Calculated properties

compound & space group & functional & result & measured \\
\hline
hexagonal BaIr$_{2}$Al$_{9}$ & P6/mmm & r2SCAN meta-GGA & Ba 5p orbital occupancy per atom 5.9; normalized first moment of the occupied Ba 5p projected density of states about E$_{F}$ -14.11 eV; Ir 5d orbital occupancy per atom 8.2; normalized first moment of the occupied Ir 5d projected density of states about E$_{F}$ -4.10 eV; Al 3p orbital occupancy per atom 2.2; normalized first moment of the occupied Al 3p projected density of states about E$_{F}$ -3.64 eV & - \\
HoRu₂SiC & Cmcm, orthorhombic & r2SCAN meta-GGA & elastic tensor component C$_{11}$ 250 GPa; elastic tensor component C$_{12}$ 159 GPa; elastic tensor component C$_{13}$ 142 GPa; elastic tensor component C$_{22}$ 366 GPa; elastic tensor component C$_{23}$ 133 GPa; elastic tensor component C$_{33}$ 328 GPa & - \\
cubic RuSi$_{64}$ & P$\bar{4}$3m & r2SCAN meta-GGA & nearest-neighbour spacing d(Si–Si) 2.32 Å; shortest Ru–Si bond length 2.44 Å & - \\
tetragonal TiMn$_{2}$Co$_{5}$ & I4/mmm & r2SCAN meta-GGA & rigidity modulus 95.1 GPa; Young's modulus 235 GPa; Poisson coefficient 0.23; crystallographic density D$_{x}$ 7.84 g/cm³; bulk modulus −V(∂P/∂V) 147 GPa; universal anisotropy index (5G_V/G$_{R}$ + K$_{V}$/K$_{R}$ − 6) 0.44 & - \\
cubic potassium hexabromotellurate & - & HSE06 hybrid DFT & computed minimum direct band gap 2.73 eV; computed band gap including spin-orbit coupling 2.28 eV; computed minimum direct band gap with spin-orbit coupling 2.62 eV & K2TeBr6 (P21/c): optical gap = 2.17 eV (optical) \\
monoclinic AgAsOSe & P2$_{1}$ & r2SCAN meta-GGA & Ag 4d orbital occupancy per atom 9.8; centre of gravity of the occupied Ag 4d states with respect to the top of the valence band -3.56 eV; As 4s orbital occupancy per atom 1.5; centre of gravity of the occupied As 4s states with respect to the top of the valence band -9.14 eV; As 4p orbital occupancy per atom 1.9; centre of gravity of the occupied As 4p states with respect to the top of the valence band -4.46 eV & - \\
monoclinic PdAuGe$_{2}$ & P2$_{1}$/m & r2SCAN meta-GGA & R(450 nm) 63 %; R(550 nm) 65 %; R(633 nm) 66 %; R(650 nm) 67 % & - \\
orthorhombic Sc$_{3}$BSe$_{6}$ & Cmc2$_{1}$ & r2SCAN meta-GGA & shortest B–Se bond length 2.06 Å; shortest Sc–Se bond length 2.65 Å & - \\
K4LiNp3O12 & Im-3m & r2SCAN shifted to the HSE06 gap & long-wavelength limit of the optical refractive index n$_{∞}$ 1.96; ε$_{∞}$ 3.84; index of refraction at 589 nm 2.01; Abbe coefficient 25; direct-transition absorption onset at α = 1 × 10⁴ cm⁻¹ 4.28 eV; computed absorption onset relative to the band gap 1.32 eV & - \\
tetragonal Fr$_{2}$ScBr$_{5}$ & P4/mmm & r2SCAN+rVV10 & energy spacing of the two uppermost valence bands 0.16 eV & - \\
monoclinic MnGaSe$_{3}$ & C2/m & r2SCAN+rVV10 & Mn 3d orbital occupancy per atom 5.3; centre of gravity of the occupied Mn 3d states with respect to the top of the valence band -3.55 eV; Ga 4s orbital occupancy per atom 1.0; centre of gravity of the occupied Ga 4s states with respect to the top of the valence band -7.48 eV; Ga 4p orbital occupancy per atom 1.8; Se 4p orbital occupancy per atom 4.6 & - \\
hexagonal Y$_{3}$Sc$_{3}$CuTe$_{2}$ & P$\bar{6}$2m & r2SCAN meta-GGA & Y 4d orbital occupancy per atom 2.4; normalized first moment of the occupied Y 4d projected density of states about E$_{F}$ -1.81 eV; Sc 3d orbital occupancy per atom 1.8; normalized first moment of the occupied Sc 3d projected density of states about E$_{F}$ -1.11 eV; Cu 3d orbital occupancy per atom 9.6; normalized first moment of the occupied Cu 3d projected density of states about E$_{F}$ -3.45 eV & - \\
tetragonal RbLaF$_{4}$ & P4/mmm & r2SCAN+SOC & magnitude of the valence-band spin splitting 0.00 meV; spin-splitting parameter α of the valence band 0.00 eV Å; conduction-band spin splitting 0.00 meV; spin-splitting coefficient α for conduction electrons 0.00 eV Å & - \\
Tl2PdF8 & C2/m & r2SCAN meta-GGA & effective mass of electrons 0.51 mₑ & - \\
monoclinic Ba$_{2}$Ag$_{2}$SeS$_{2}$ & C2/m & r2SCAN+rVV10 & m$_{h}$* (∥ b) 0.66 mₑ; hole mass 8° off the a-axis 0.73 mₑ; hole effective mass m$_{h}$* at 8° from the (001) normal 2.8 mₑ & - \\
Cs2Y2UTe6 & C2/m & r2SCAN+rVV10 & average Bader volume per Cs atom 40.4 Å3; average Bader volume per Y atom 16.6 Å3; average Bader volume per U atom 22.7 Å3; average Bader volume per Te atom 49.6 Å3 & - \\
CaPd2Al2 & I4/mmm & r2SCAN meta-GGA & formation energy from the elements -0.79 eV atom⁻¹ & - \\
tetragonal Pb$_{2}$ZnF$_{6}$ & P4$_{2}$/ncm & r2SCAN meta-GGA & effective mass of electrons 0.79 mₑ & - \\
orthorhombic La$_{4}$Rh$_{3}$Si & Pmm2 & r2SCAN meta-GGA & V/N 24.4 A^3/atom & - \\
Y4Bi2AsTe & P2/m & r2SCAN+rVV10 & Te 5p partial density of states at the Fermi level per eV per Te atom 0.053 & - \\
orthorhombic MnTeBr & Pmmn & r2SCAN+rVV10 & magnetic moment 1.35 μB per atom & - \\
trigonal YMgPd$_{2}$Ga$_{2}$ & P$\bar{3}$m1 & r2SCAN meta-GGA & V/N 18.3 A^3/atom & - \\
Sc2Zr2CBi2 & I4/mmm & r2SCAN meta-GGA & ε$_{2}$^inter(0.5 eV) 41; ε$_{2}$^inter(0.75 eV) 31; ε$_{2}$^inter(1 eV) 32; ε$_{2}$^inter(1.25 eV) 24; ε$_{2}$^inter(1.5 eV) 10; ε$_{2}$^inter(2 eV) 12 & - \\
tetragonal LiCuPu$_{2}$O$_{2}$Se$_{2}$ & P$\bar{4}$m2 & r2SCAN shifted to the HSE06 gap & refractive index at 589 nm (E ⊥ c) 4.13; refractive index n in the crystallographic c direction at λ = 589 nm 3.95 & - \\